First-principles data

formula  symmetry  system  method  remark  result  expt.
Zn5S4Se  R3m  -  PET-OMAD-S (machine-learned potential)  without LO-TO splitting  highest zone-center phonon frequency 337 cm⁻¹  -
MoVTe4  P-6m2  +0.75% biaxial strain in the (0001) plane  DFT (r2SCAN)  -  density of states within about 0.2 eV of the Fermi level 0.147 states/eV per atom; spin polarisation near the Fermi level 41.73 %; largest spin moment on one atom 1.251 μB  -
zinc-blende CdSe  F-43m  -  Stillinger-Weber (force field)  -  longitudinal speed of sound in a polycrystal 4.072 km/s; transverse speed of sound in a polycrystal 2.333 km/s; elastic Debye temperature 255.1 K  CdSe (P63mc): longitudinal speed of sound = 3.68 km/s (polycrystal, 295 K, ultrasonic pulse-echo), transverse speed of sound = 1.54 km/s (single crystal, 300 K, piezoelectrically active shear mode), Debye temperature = 180 K
SnGeTe2  R-3m  -  PBE0  -  computed smallest direct gap 1.049 eV  -
VTi3B4  Pm  -  PET-MAD-S 1.6 (machine-learned potential)  -  formation energy -0.91 eV per atom  -
MoWSe4  C2/m  -4.5% uniaxial strain along [010]  PBE+D3(BJ)  -  energy relative to the unstrained cell 26.73 meV/atom; uniaxial stress, positive in tension -10.06 GPa  -
AlGaO3  R3c  -0.5% uniaxial strain along [1-100]  DFT (PBEsol)  -  volume 9.1 Å³ per atom  -
TiWNa2S4  P3m1  at 1 GPa  DFT (PBE)  doubtful  density of states within about 0.2 eV of the Fermi level 0.457 states/eV per atom; largest spin moment on one atom 0.478 μB  -
Hg5CdS6  C2  -  r²SCAN+D4  -  computed band gap 1.56 eV  -
hexagonal indium nitride  -  -  SCAN  -  volume 15.6 Å³ per atom  volume = 15.39 Å³/atom (diffraction)
MoWO6  Imma  -1.5% biaxial strain in the (001) plane  DFT (r2SCAN)  -  computed smallest direct gap 0.468 eV  -
PbCaSb4O12  P-31m  -1% uniaxial strain along [1-100]  DFT (LDA)  -  computed band gap 2.36 eV  -
CoCrO4  -  sheet  DFT (PBEsol)  doubtful  largest spin moment on one atom 1.646 μB  -
delta-titanium nitride  -  +1.5% uniaxial strain along [110]  DFT (LDA)  -  density of states within about 0.2 eV of the Fermi level 0.391 states/eV per atom; mean Fermi velocity 7.439 10⁵ m/s; energy relative to the unstrained cell 3.141 meV/atom; uniaxial stress, positive in tension 7.208 GPa  -
WMo  Cmmm  +1.6% biaxial strain in the (100) plane  DFT (LDA)  -  lowest optical phonon at the zone centre (negative if imaginary) 141.0 cm⁻¹  -
MoVS3Se  P3m1  on the lattice of TaMoS3Se  r²SCAN+rVV10  -  density of states within about 0.2 eV of the Fermi level 0.096 states/eV per atom; spin polarisation near the Fermi level -40.30 %; largest spin moment on one atom 0.921 μB  -
AlIn2P3  P3m1  -  GFN1-xTB (tight binding)  -  volume 24.6 Å³ per atom  -
TaSiCSn  Pmm2  -1.5% uniaxial strain along [001], other dimensions held  DFT (PBE)  -  mean distance to the nearest neighbour 2.131 Å; shortest distance from Ta to its first shell of neighbours 2.679 Å; longest distance from Ta to its first shell of neighbours 3.101 Å  -
AlRuCe2O6  P4/mmm  -  DFT (PBEsol)  -  net magnetic moment 0.13 μB per atom  -
SnMn3  P6_3/mmc  -  DFT (PBE)  -  lattice constant a 5.448 Å; lattice constant c 4.313 Å; density 8.494 g/cm³; mean distance to the nearest neighbour 2.529 Å  a = 5.674, c = 4.537 Å (Ni3Sn (D0_19) type, Sn-saturated at 475-635 C, X-ray diffraction)
W2SSe3  P3m1  +0.75% uniaxial strain along [1-100]  PET-MAD-S 1.6+D3(BJ) (machine-learned potential)  -  volume 20.1 Å³ per atom  -
Ag2MgSiSe4  I-4  on the lattice of MgAg2SiS4  MS2  -  mean electron effective mass 0.18 electron masses  -
AlScY2O6  I4/m  at 4 GPa  DFT (r2SCAN)  -  volume 11.0 Å³ per atom  -
HfTiO4  I-4m2  +1.5% biaxial strain in the (110) plane  RPBE  -  energy relative to the unstrained cell 3.333 meV/atom; mean in-plane stress, positive in tension 2.672 GPa  -